Ca3SiO [Pnma]
functional: HSE06 with spin-orbit coupling
calculated bandgap energy: 0.60 eV
expt.: band gap = 0.87 eV (powder, diffuse reflectance)

BaNb2O3(PO4)2 [R-3m, #166]
functional: r2SCAN
calculated bandgap energy: 2.51 eV
expt.: band gap = 3.55 eV (powder, UV/Vis spectroscopy)

AgAlP2Se6 [C2, #5]
functional: an optimally tuned hybrid with spin-orbit coupling
calculated bandgap energy: 2.32 eV
expt.: AgAlP2Se6 (monoclinic): band gap = 2.42 eV

GdIBr2 [C2/m, #12]
functional: HSE06
calculated bandgap energy: 4.11 eV

HoAuSeS [P3m1, #156]
functional: r2SCAN+rVV10
remark: 4f levels left out
calculated bandgap energy: 1.16 eV

Ba8Bi4O3 [I4/mmm, #139]
functional: r2SCAN+rVV10
calculated bandgap energy: 0.00 eV

CaV3O8 [P21/m, #11]
functional: r2SCAN+U
calculated bandgap energy: 0.89 eV

Yb3Fe5O12 [Ia-3d]
functional: HSE06
calculated bandgap energy: 3.22 eV

CdSn2Te3 [P-3m1, #164]
functional: r2SCAN+rVV10
calculated bandgap energy: 0.00 eV

β-magnesium molybdate
functional: r2SCAN0
calculated bandgap energy: 6.46 eV
expt.: optical gap = 4.97 eV (the energy at which the edge's Urbach tails converge, from 100 to 500 K, by optical absorption, on a single crystal)

Ba4Sr3Zn [Cm, #8]
functional: r2SCAN+rVV10
calculated bandgap energy: 0.00 eV

BaScO3 [Pm-3m, #221]
functional: r2SCAN+rVV10
calculated bandgap energy: 0.00 eV

ZnSnF4 [Pnna, #52]
functional: r2SCAN+rVV10
calculated bandgap energy: 3.24 eV

lithium metathiogermanate [P61, #169]
functional: DD-RSH-CAM with spin-orbit coupling
calculated bandgap energy: 4.09 eV

Sn3Se3S [P21/m]
functional: HSE06
calculated bandgap energy: 0.11 eV

Y8MnSc18N27 [C2/m, #12]
functional: r2SCANh
calculated bandgap energy: 0.98 eV